Compound & Space group & System & Functional & Remark & Result & observed \\
\hline
Li$_{2}$MnSiSe$_{4}$ & I$\bar{4}$2m, No. 121 & ε$_{biax}$ = +0.75% in the (001) plane & MS2 & - & largest spin moment on one atom 4.302 μB & - \\
Pt4CoNi & P4/nmm & - & HSE06 & - & volume 14.3 Å³ per atom & - \\
Na$_{2}$InAlS$_{4}$ & I$\bar{4}$, No. 82 & keeping the Na$_{2}$InAlSe$_{4}$ lattice & DD-PBE0 & - & calculated smallest direct gap 3.899 eV & - \\
RbLiWO$_{4}$ & P6$_{3}$, No. 173 & keeping the RbLiCrO$_{4}$ lattice & evGW@r²SCAN & - & calculated smallest direct gap 7.748 eV & - \\
TiAuF6 & Fm-3m & - & PET-MAD-S 1.6 (machine-learned potential) & - & formation energy -2.53 eV per atom & - \\
TaCoNiGa & F$\bar{4}$3m, No. 216 & - & HSE12s & - & calculated band gap 0.00 eV & - \\
Cs$_{4}$Ta$_{3}$NbO$_{12}$ & Im$\bar{3}$m, No. 229 & - & SevenNet-0 (machine-learned potential) & - & volume 14.3 Å³ per atom & - \\
AgAuGa$_{8}$ & C222, No. 21 & - & r2SCAN & - & density 7.756 g/cm³; mean distance to the nearest neighbour 2.612 Å; lattice constant a 5.739 Å; lattice constant b 12.01 Å; lattice constant c 5.358 Å; mean distance from the Ga site to its 4 nearest neighbours 2.688 Å & - \\
TiSnS$_{2}$Se$_{2}$ & Cm, No. 8 & -2.4% [010] uniaxial strain & r²SCAN+D3(BJ) & - & volume 22.8 Å³ per atom & - \\
Ba$_{2}$LiO$_{2}$F & R$\bar{3}$m, No. 166 & - & r²SCAN+rVV10 & - & calculated smallest direct gap 3.852 eV & - \\
ZrTaCSn & P63mc & - & MACE-MPA-0 (machine-learned potential) & - & energy relative to the P-3m1 order -6.017 meV/atom & - \\
FePt$_{2}$Ga & I4/mmm, No. 139 & +1% [001] uniaxial strain & WC & - & calculated band gap 0.00 eV & - \\
C5H3I2N & Fmm2 & at 1 GPa & r²SCAN+D3(BJ) & - & volume 14.9 Å³ per atom & C5H3I2N (Fmm2) at ambient pressure: volume = 16.30 Å³/atom (148 K, diffraction) \\
C2H2N2S & Pnma & at 4 GPa & rVV10 & without LO-TO splitting & highest zone-center phonon 3401 cm⁻¹ & - \\
La$_{3}$CoO & Pm$\bar{3}$m, No. 221 & - & r2SCAN & - & volume 25.0 Å³ per atom & - \\
TaP & P63/mmc & - & LDA & - & density of states within about 0.2 eV of the Fermi level 0.435 states/eV per atom; mean Fermi velocity 5.571 10⁵ m/s; shear modulus (Hill average) 40.33 GPa; Young's modulus (Hill average) 112.0 GPa; elastic constant C11 238.6 GPa; elastic constant C12 213.8 GPa & - \\